Calculated properties

Crystal	Space group	Case	Method	Result	lab value
barium metatitanate (BaTiO$_{3}$)	Amm2, No. 38	uniaxially strained by -2.4% along [100]	PBE	volume 13.6 Å³/atom	unstrained BaTiO3 (Amm2): volume 12.87 Å³/atom (diffraction)
lithium manganese oxide (Li$_{6}$Mn$_{2}$O$_{7}$)	C2/m, No. 12	-	PBE+U	formation energy -2.12 eV/atom	-
copper chromium iron sulfide (CuCr$_{4}$FeS$_{8}$)	F$\bar{4}$3m, No. 216	-	PBEsol	magnetic moment 0.51 μB/atom	Fe0.5Cu0.5Cr2S4 (alloy, cation-ordered spinel, F-43m): saturation moment per atom 0.247 μB (298 K, room temperature, not low-temperature saturation, vibrating sample magnetometer)
anti-CdI2-type dititanium monoxide	-	(0001) plane strained biaxially by +1.5%, remaining dimensions unchanged	GFN1-xTB (tight binding)	calculated band gap 0.00 eV	-
SnGeIn$_{2}$Te$_{5}$	R3m, No. 160	-	rev-vdW-DF2	density of states within about 0.2 eV of the Fermi level 0.308 states/eV per atom	-
SnPtS$_{2}$Se$_{2}$	Pm, No. 6	-	MACE-MPA-0+D3(BJ) (machine-learned potential)	volume 21.8 Å³/atom	-
Ni$_{2}$ZnSn$_{6}$ intermetallic	P4/mbm, No. 127	-	PBE	lattice constant a 6.658 Å; lattice constant c 8.629 Å	-
dilithium sulfide (Li$_{2}$S)	Fm$\bar{3}$m, No. 225	using the Li$_{2}$Se cell parameters	PBE+D4	elastic constant C44 22.71 GPa; Poisson's ratio (Hill average) 0.082; longitudinal speed of sound in a polycrystal 6.195 km/s; transverse speed of sound in a polycrystal 4.181 km/s; elastic Debye temperature 523.7 K	-
In5Al3P7As	Cm	-3% biaxial strain in the (001) plane	PBE0@PBE	calculated smallest direct gap 2.692 eV	-
tin platinum sulfide (SnPtS$_{4}$)	P3m1, No. 156	-	PBE+D3(BJ)	lattice constant a 3.607 Å; lattice constant c 10.92 Å; density 5.969 g/cm³; mean distance to the nearest neighbour 2.482 Å	-
hafnium niobium tantalum carbide (Hf$_{2}$Nb$_{2}$TaC$_{5}$)	R3m, No. 160	-	SevenNet-l3i5 (machine-learned potential)	shear modulus (Hill average) 164.9 GPa; Young's modulus (Hill average) 412.9 GPa; elastic constant C11 482.3 GPa; elastic constant C12 158.7 GPa; elastic constant C13 184.6 GPa; elastic constant C33 478.1 GPa	-
selenospinel CuRh$_{2}$Se$_{4}$	-	(110) plane strained biaxially by +1%, remaining dimensions unchanged	PBE	calculated band gap 0.00 eV	unstrained CuRh2Se4 (spinel, Fd-3m): band gap 0 eV (a metal, no gap)